formula  symmetry  system  method  remark  atomic volume [Å3/atom]  experimental value
AgF  Pm-3m  -  DFT (LDA)  -  12.4  AgF (Fm-3m): volume = 14.89 Å³/atom (diffraction)
W$_3$MoS$_4$Se$_4$  Pm  +1.5% strain applied along the [010] axis  GFN1-xTB (tight binding)  -  18.2  -
cubic aluminum phosphide  -  -  DFT-PBEsol  -  20.4  -
ZnGeN$_2$ (zinc germanium nitride)  R3m  (0001) in-plane biaxial strain of +1.6%  PET-MAD-S 1.6 (machine-learned potential)  -  11.8  unstrained ZnGeN2 (Pna21): volume = 11.40 Å³/atom (diffraction)
AgCdN  P6$_3$/mmc  -  DFT-PBEsol  -  15.2  -
Pb$_2$HfTiO$_6$  R3m  -  PBE+U  -  13.7  -
Au (gold)  -  -  PET-OMat-S (machine-learned potential)  -  17.9  volume = 16.96 Å³/atom (diffraction)
Sn$_3$Si$_4$Ge$_7$  R3m  (0001) in-plane biaxial strain of +0.5%  CHGNet 0.3.0 (machine-learned potential)  doubtful: it relaxed to a cell whose proportions differ from the given one's by over 8%  25.1  -
Ba$_2$FeNbO$_6$ (barium iron niobate)  P4/mmm  (001) in-plane biaxial strain of -1.5%  DFT-PBE  not the ground state  13.6  -
Ni$_2$InSb  Pmn2$_1$  -1% strain applied along the [100] axis  PET-OMat-S (machine-learned potential)  -  17.0  -
BaCuF$_4$  Cmc2$_1$  -3% strain applied along the [001] axis  DFT (r2SCAN)  doubtful: this method may have relaxed the cell to another structure than the given one  14.0  unstrained BaCuF4 (Cmc21): volume = 14.46 Å³/atom (diffraction)
B$_2$S$_3$ (boron sulfide)  R$\bar{3}$c  -  rev-vdW-DF2  -  17.6  B2S3 (P21/c): volume = 20.04 Å³/atom (diffraction)
Li2FeNiF6  P-1  -  PBE+U  -  11.1  -
W2SeO9  Cmmm  -  PET-OMAD-S (machine-learned potential)  -  14.0  -
MnFePdNi5  Amm2  -3% biaxial strain in the (001) plane  PET-OMat-S (machine-learned potential)  -  11.5  -
Mg$_4$ZnO$_5$  I4/m  -  PET-OMAD-S (machine-learned potential)  -  9.5  -